[HSE06 hybrid DFT] Ta₂Ru₂VN₅ [P-6m2]: density of states within about 0.2 eV of the Fermi energy = 0.509 states/eV per atom
[HISS] Sc₃Ti₃Ru₂Al₄ [I4/mmm]: calculated band-gap energy = 0.00 eV
[DFT (PBEsol)] Mg₃AlGaS₆ [R3m]: bulk modulus K = 67 GPa
[DFT (PBEsol)] La₄CuZn [P4/mmm] (remark: doubtful): density of states within about 0.2 eV of the Fermi energy = 0.991 states/eV per atom
[MS1] Lu₄S [R-3m]: density of states within about 0.2 eV of the Fermi energy = 1.073 states/eV per atom
[r2SCAN meta-GGA] BaCaMg [I4mm], +2% biaxial strain in the (110) plane, other dimensions held: average nearest-neighbour interatomic distance = 3.566 Å, d_min(Ba–first shell) = 3.805 Å, longest Ba bond length in the first coordination shell = 4.418 Å
[HISS+SOC] LiAgZnSiSe₃Te [P1]: conduction-band effective mass = 0.20 m_e
[DFT (PBEsol)] LaPdIn2 [Fm-3m]: density of states within about 0.4 eV of the Fermi energy = 0.494 states/eV per atom, Voigt–Reuss–Hill shear modulus = 7.78 GPa, Young's modulus E in the Hill approximation = 22.61 GPa, highest zone-center phonon frequency of the computed cell = 163.4 cm^-1, Hill-averaged Poisson ratio = 0.452, speed of sound (longitudinal, polycrystalline) = 3.199 km s⁻¹
[DFT-LDA] niobium arsenide (NbAs) [I4₁md], -2% (110) biaxial strain: wavenumber of the lowest-lying optical phonon at the Brillouin zone centre (negative if imaginary) = 154.6 cm^-1
[PET-OMAD-S (machine-learned potential)] Li₂Be₂PBi [P4mm]: wavenumber of the lowest-lying optical phonon at the Brillouin zone centre (negative if imaginary) = 87.33 cm^-1
[r2SCAN meta-GGA] Ca₄H₆BrCl [C2/m] (remark: doubtful): conduction-band effective mass = 0.60 m_e
[rev-vdW-DF2] zinc telluride (ZnTe) [F-43m] (remark: without LO-TO splitting): maximum zone-center phonon frequency (no LO-TO splitting) = 172 cm^-1; vs experimental value: highest zone-centre phonon 177 cm⁻¹ (zinc blende, single crystal, 300 K, off-resonance Raman)
[HSE12s] ordered SrAgP₀.₅Sb₀.₅ [Amm2] (remark: doubtful): calculated band-gap energy = 0.26 eV
[DFT (PBEsol)] zirconium monogermanide (ZrGe) [Fm-3m]: λ = 0.206, mean free path le of conduction electrons at room temperature = 12.19 nm
[DFT (PBEsol)] RuIrGe₂ [Pmc2₁]: bulk modulus K = 213 GPa
[r2SCAN meta-GGA] WMoIrCo [Pmmm]: volume per atom = 13.9 Å3/atom
[DFT (PBEsol)] alpha-cristobalite GeO2 [P41212]: volume per atom = 14.9 Å3/atom; vs experimental value: GeO2 (P42/mnm): volume 9.22 Å³/atom (diffraction)
[r2SCAN meta-GGA] CdZnSSe [Pmm2], +2.4% biaxial strain in the (001) plane: calculated band-gap energy = 1.48 eV; vs experimental value: Cd0.5Zn0.5S0.5Se0.5 (wurtzite, P63mc): band gap 2.45 eV (film, 300 K, optical transmission)
[HSE06 hybrid DFT] BaAgAuTe₂ [Cmme]: volume per atom = 30.6 Å3/atom
[r2SCAN meta-GGA] MgZnGa [P6₃/mmc]: ρλ along the c-axis = 6.609 10⁻¹⁶ Ω m²
[PET-OMat-S (machine-learned potential)] Co2NbSi2 [I4/mmm], on the lattice of Co2HfSi2: wavenumber of the lowest-lying optical phonon at the Brillouin zone centre (negative if imaginary) = 119.2 cm^-1
[HSE06 hybrid DFT] ZrNbMo [P3m1]: volume per atom = 18.4 Å3/atom
[r2SCAN meta-GGA] VPd₂ [Immm], uniaxial [001] strain of -1.6%: cell parameter a = 2.717 Å, lattice parameter b = 3.814 Å, length of lattice vector c = 8.130 Å, ρ_calc = 10.40 g/cm3, average nearest-neighbour interatomic distance = 2.671 Å, d_min(V–first shell) = 2.693 Å; vs experimental value: VPd2 (Immm): a = 2.75, b = 3.751, c = 8.25 Å (diffraction, on the paper's own axes)
[r2SCAN meta-GGA] strontium hexafluorosilicate (SrSiF₆) [Fm-3m], fixed SrTiF₆ cell: wavenumber of the lowest-lying optical phonon at the Brillouin zone centre (negative if imaginary) = 81.64 cm^-1, one-third of the trace of the high-frequency dielectric tensor = 1.672, long-wavelength index of refraction (isotropic average) = 1.293, ne − no = 0.000
[r2SCAN meta-GGA] Ta2O5 [Cmmm], started as Cmmm: ΔEf = -3.07 eV atom⁻¹; vs experimental value: Ta2O5 (phase not stated): formation enthalpy -489 kcal/mol, or -3.029 eV/atom (298 K)
[r2SCAN+D3(BJ)] Sb4S5 [P21], at 2 GPa: volume per atom = 26.0 Å3/atom
[r2SCAN+D3(BJ)] TiBr2Cl [P1]: ΔEf = -1.74 eV atom⁻¹
[optPBE-vdW] ScGe₂SbSe₅ [P3m1]: volume per atom = 26.5 Å3/atom
[vdW-DF3-opt2] Na₂AuBr [Fm-3m]: conduction-band effective mass = 0.25 m_e
[HSE06 hybrid DFT] CoTeO [P4/nmm]: magnetic moment = 1.00 Bohr magnetons per atom
[HSE06 hybrid DFT] CaAl₄As₄Se [R3m]: volume per atom = 24.8 Å3/atom
[HSE06 hybrid DFT] Rh2O3(II)-type indium oxide: calculated minimum direct band gap = 2.502 eV; vs experimental value: In2O3 (Ia-3): optical gap 3.7 eV (roughly, the onset of strong absorption, above a weak onset, at an unstated temperature)